Computed values

- wurtzite indium arsenide, -0.8% (10-10) biaxial strain: MACE-MPA-0 (machine-learned potential) V/N 29.5 Å³ per atom [experiment: unstrained InAs (F-43m): volume = 27.79 Å³/atom (diffraction)]
- rhombohedral Cd3MgTeSe3 [R3m]: PBE0-1/3 V/N 29.6 Å³ per atom
- Zn2LaAuTe4 [P2/m], at 4 GPa: DFT (PBEsol) (remark: doubtful: the cells may differ in a second way, such as a distortion that only some of them made, so their differences needn't come from the stated change) V/N 24.7 Å³ per atom
- tetragonal Mn2TmGe2 [I4/mmm], +3% (110) biaxial strain: DFT (PBEsol) V/N 16.8 Å³ per atom
- Zr2Au4Cd3 [P-3m1]: SOGGA V/N 18.6 Å³ per atom
- tetragonal ZrSc2Cd [P4/mmm]: SevenNet-l3i5 (machine-learned potential) V/N 23.4 Å³ per atom
- orthorhombic indium monosulfide [Pnnm], -3% uniaxial deformation along [100]: hybrid DFT (HSE06) V/N 24.9 Å³ per atom [experiment: unstrained InS (Pnnm): volume = 23.29 Å³/atom (diffraction)]
- tetragonal In3AgHf4 [I4/mmm], +2% (100) biaxial strain: PET-OMat-S (machine-learned potential) V/N 21.4 Å³ per atom
- MoWCo4Ni2 [Cmmm], +2.4% biaxial strain in the (010) plane: DFT (PBEsol) V/N 11.5 Å³ per atom
- KCoO2 [P63/mmc]: mBEEF V/N 11.2 Å³ per atom [experiment: KCoO2 (P4/nmm): volume = 14.36 Å³/atom (diffraction)]
- hcp Si [P63/mmc]: r2SCAN+rVV10 V/N 13.6 Å³ per atom [experiment: Si (Fd-3m): volume = 20.02 Å³/atom (diffraction)]
- tetragonal Pt4Zr2HfAs4 [I-42m]: DFT (r2SCAN) V/N 20.7 Å³ per atom
- orthorhombic Cu4Pd3 [Immm]: DFT (PBEsol) V/N 12.8 Å³ per atom
- tetragonal Pt4TaSr2Si3 [P-4m2]: DFT (PBEsol) V/N 18.6 Å³ per atom
- hexagonal CuBi3SiSe7 [P6_3]: PET-MAD-S 1.6+D3(BJ) (machine-learned potential) V/N 25.2 Å³ per atom
- Heusler-type trimanganese silicide: DFT (r2SCAN) V/N 12.2 Å³ per atom [experiment: volume = 11.71 Å³/atom (diffraction)]
- orthorhombic FeV2Ti [Immm]: DFT (r2SCAN) V/N 13.0 Å³ per atom
- orthorhombic InAl3Ru2Ag [Amm2], +2.4% (001) biaxial strain: PET-OMat-S (machine-learned potential) V/N 16.2 Å³ per atom
- cubic PdCs2H6 [Fm-3m]: DFT (r2SCAN) V/N 20.3 Å³ per atom
- tetragonal Bi3InAu2 [P4/mmm]: DFT (PBEsol) V/N 24.9 Å³ per atom
- hexagonal Hf3C2Sb [P6_3/mmc], +0.75% (0001) biaxial strain: SevenNet-l3i5 (machine-learned potential) V/N 16.2 Å³ per atom
- monoclinic Ni2Pt3Fe2 [Cm]: EAM (force field) V/N 12.3 Å³ per atom
- tetragonal Pd5MnCd4 [P4/mmm], ferromagnetic configuration: hybrid DFT (HSE06) V/N 16.8 Å³ per atom
- RaSr2Cd6As6 [P-31m]: MS0 V/N 26.8 Å³ per atom
- tetragonal AlRu2Lu3 [P4/mmm]: DFT (PBEsol) V/N 19.0 Å³ per atom
- MnGa4 [Im-3m], +1% biaxial strain in the (110) plane: DFT (r2SCAN) (remark: not the ground state) V/N 17.3 Å³ per atom
- tetragonal sodium niobate [P4mm]: DFT (LDA) V/N 12.1 Å³ per atom [experiment: NaNbO3 (Pbcm): volume = 11.88 Å³/atom (diffraction)]
- orthorhombic AlCo3Mn2 [Cmmm]: DFT (PBEsol) V/N 11.1 Å³ per atom
- hexagonal GaLiLa [P6_3/mmc]: DFT (PBEsol) V/N 22.3 Å³ per atom
- tetragonal Mo2PrSi2C [P4/mmm], -0.75% (001) biaxial strain: DFT (PBEsol) V/N 15.7 Å³ per atom [experiment: unstrained Mo2PrSi2C (P4/mmm): volume = 16.01 Å³/atom (295 K, diffraction)]
- tetragonal CuMo2Al3 [P4/mmm]: DFT (LDA) V/N 14.3 Å³ per atom
- orthorhombic Al4AgNiCo2 [Pmm2]: DFT (PBEsol) V/N 12.5 Å³ per atom